{"compound": "WMoCuAl₅", "space_group": "P4/mmm", "system": "Pt_Cu, 1 out of 4", "method": "PBE", "density of states within about 0.4 eV of the Fermi level [states/eV per atom]": 0.287}
{"compound": "VTaNbC₃", "space_group": "P-1", "system": "neutral v_C (next to 2 Nb, 1 Ta and 3 V), supercell size: 24 atoms, reference: pure elements", "method": "r2SCAN", "remark": "doubtful: it includes the strain energy of another functional's geometry", "formation energy [eV]": -0.03}
{"compound": "MoSSe", "space_group": "Cm", "method": "r2SCAN+D3(BJ)", "lattice constant a [Å]": 12.87, "lattice constant b [Å]": 3.237, "lattice constant c [Å]": 5.604, "density [g/cm³]": 5.965, "mean distance to the nearest neighbour [Å]": 2.439, "β of the conventional cell [°]": 99.07}
{"compound": "HfSi₅N₈", "space_group": "I-4", "system": "neutral V_N (next to 3 Si), supercell of 28 atoms", "method": "PBEsol", "mean outward shift of the defect site's first shell of neighbours [Å]": -0.011, "largest shift of a host atom [Å]": 0.186}
{"compound": "alpha-GeSe", "space_group": "Pnma", "system": "sheet, 4 layers", "method": "rev-vdW-DF2", "electron affinity [eV]": 3.91, "experimental value": "GeSe (Pnma): electron affinity = 4.27 eV (ionisation energy less the band gap)"}
{"compound": "ordered Sb₂Se₁.₅Te₁.₅", "space_group": "Pm", "system": "neutral V_Se (site 5 of 6), supercell size: 40 atoms, reference: pure elements", "method": "PBE+D3(BJ)", "formation energy [eV]": 1.59}
{"compound": "β-MnO2", "space_group": "P42/mnm", "system": "(100) surface, 6.7 Å film", "method": "PBE", "remark": "not the ground state", "density of states within about 0.2 eV of the Fermi level [states/eV per atom]": 0.330, "largest spin moment on one atom [μB]": 2.534}
{"compound": "ordered Ta₀.₅Nb₀.₅Bi (0 1 0)", "space_group": "Imm2", "system": "5.8 Å thick film", "method": "PBE", "surface energy [J/m²]": 0.93}
{"compound": "WC-type NbN (11-20)", "system": "7.3 Å thick film", "method": "PET-OMAD-S (machine-learned potential)", "surface energy [J/m²]": 2.83}
{"compound": "W₂MoSi₆", "space_group": "C222", "method": "vdW-DF-C09", "remark": "doubtful: it includes the strain energy of another functional's geometry", "formation energy [eV per atom]": -0.38}
{"compound": "In₃P₂As (11-20)", "space_group": "P3m1", "system": "10.5 Å thick film", "method": "HSE03", "computed smallest direct gap [eV]": 1.523}
{"compound": "Sb₂Te₃", "space_group": "R-3m", "system": "2D form, number of layers: 1", "method": "HSE06+D3(BJ)", "electron affinity [eV]": 4.08}